Computed values

formula	symmetry	case	functional	remark	result	observed
Gd2ZnSi2	P4/mbm	-	r2SCAN	-	formation energy -0.67 eV/atom	-
Lu2Te4O11	C2/c	-	r2SCAN	-	density 7.16 g/cm³; energy above competing phases -6 meV/atom; cohesive energy 4.85 eV/atom	-
Fe2(SO4)2(OH)·H2O	P1	-	r²SCAN+U	-	formation energy -1.50 eV/atom	-
Cu2(PO4)F	Fddd	-	a study of an altermagnet's splitting in HSE06 (with r²SCAN's k-mesh correction)	from a coarse k-mesh	mean altermagnetic splitting in HSE06 0.068 eV	-
RbLi(O2)2	I-42d	-	r2SCAN	the magnetic order is undecided	magnetic moment 0.33 μB/atom	-
MgTaIrPt	Cm	-	r2SCAN	-	bulk modulus 157 GPa	-
CsLa2I5	P4/mbm	-	HSE06+D3	-	magnetic moment 0.00 μB/atom	-
Mo3AlSi5	I4mm	spin polarization neglected	r2SCAN	-	density 6.16 g/cm³; cohesive energy 5.31 eV/atom; states at Fermi level 0.35 per eV per atom	-
CoTiO3	R-3	-	r²SCAN+rVV10	-	formation energy -2.52 eV/atom	formation enthalpy -1208 kJ/mol (298 K, Kubaschewski's thermochemical tables)
W2Os5AlB2	P4/mbm	-	PBE	-	magnetic moment 0.00 μB/atom	-
LaCoGe	I41md	-	PBE	-	volume 21.1 Å³/atom	LaCoGe (P4/nmm): volume 20.60 Å³/atom (diffraction)
Pb2SbTe2	R-3m	spin polarization neglected	r²SCAN+rVV10	-	volume 33.1 Å³/atom	-